First-principles data

Calculations on Hf₂TiO₆ (space group P3̄m1) (at 15 GPa) with PBE0 yield a calculated band gap of 4.37 eV. With PBEsol, we obtain for MoNiCuAl (space group Pmmm) (-0.5% biaxial strain in the (001) plane) a longest distance from Cu to its first shell of neighbours of 2.652 Å and a strain normal to the (001) plane of 0.626 %. With rVV10, we obtain for Cd4S2TeSe (space group P4mm) a density of 5.891 g/cm³, a mean distance to the nearest neighbour of 2.676 Å, a lattice constant a of 3.914 Å and a lattice constant c of 13.25 Å. Calculations on ZrPCl (space group P4̄m2) with LDA yield a hole mass (harmonic mean over directions) of 0.954 m_e. With PBE, we obtain for ordered Cd₀.₅Hg₀.₅Se (space group P3m1) (+1.5% uniaxial strain along [1-100]) an energy relative to the unstrained cell of 0.722 meV/atom and a uniaxial stress, positive in tension of 0.582 GPa. Calculations on t-Te with MS2 yield a volume of 32.6 Å³/atom. In the lab, Te (P3121) shows a volume of 34.00 Å³/atom (diffraction). With PET-OMat-S (machine-learned potential), we obtain for B2 FeCo (space group Pm-3m) (remark: without LO-TO splitting) a highest zone-center phonon frequency of 240 cm-1. With r2SCAN, we obtain for TiCo₆Ge₃Si₃ (space group P6̄m2) (at 6 GPa) a lattice constant a of 4.839 Å, a lattice constant c of 7.513 Å, a density of 7.669 g/cm³, a mean distance to the nearest neighbour of 2.357 Å and a mean distance from the Ti site to its 20 nearest neighbours of 2.940 Å. With PBEsol, we obtain for NaBiSeTe (space group P3m1) a calculated smallest direct gap of 0.793 eV. With PBEsol, we obtain for SiC₇ (space group P4̄3m) (-1% biaxial strain in the (001) plane) a calculated band gap of 2.41 eV. Calculations on Cr4AlPbC2 (space group P-6m2) with PET-OMat-S (machine-learned potential) yield a volume of 12.6 Å³/atom. Calculations on Hf₄ZrCN₄ (space group Imm2) (-1.6% biaxial strain in the (001) plane) with MACE-MPA-0 (machine-learned potential) yield an energy relative to the unstrained cell of 10.65 meV/atom and a mean in-plane stress, positive in tension of -9.234 GPa.